r2SCAN+rVV10 predicts that HfPtSn [F-43m] has a cell volume per atom of 21.1 Å3/atom. Experimentally, it has a volume of 20.94 Å³/atom (diffraction).
r²SCAN predicts that the (11-20) surface of PaPt2Al [P63/mmc] has an electron work function of 4.00 eV.